First-principles data

compound; space group; case; experimental value; functional; V/N [Å³ per atom]
Lu5GaTe4; #12; -; -; r²SCAN+rVV10; 26.6
Nb4W5; Im-3m; -; -; r²SCAN; 16.7
Cs2La6Ge5Se7; #189; -; -; r²SCAN; 33.0
Ga4As2O9; #66; -; -; r²SCAN; 12.0
NiCu2AgAuAl2; P4/nmm; -; -; r²SCAN; 13.6
La6Ir3O; Cmc21; -; -; r²SCAN; 28.3
Si4O5(BO3)2; #1; -; -; r²SCAN+rVV10; 12.5
Ag2CuNbTe4; #111; -; -; r²SCAN+rVV10; 29.6
Pd3B; #14; spin-unpolarized; Pd3B (Pnma): volume 12.49 Å³/atom (diffraction); r²SCAN; 13.3
hexagonal antiperovskite Ba3SbN; -; -; -; r²SCAN+rVV10; 32.5
ordered Sc1.5In0.5N; #194; -; -; r²SCAN+rVV10; 15.0
YAg7Al6O14; #148; -; -; r²SCAN; 11.7
SnGe2S5; #92; -; -; PBEsol; 24.4
LiSr2BiSe; P4/nmm; -; -; r²SCAN; 30.3
Te20O41; P1; -; -; r²SCAN; 15.9
Lu5CdSc5SiO18; #7; -; -; r²SCAN0; 12.4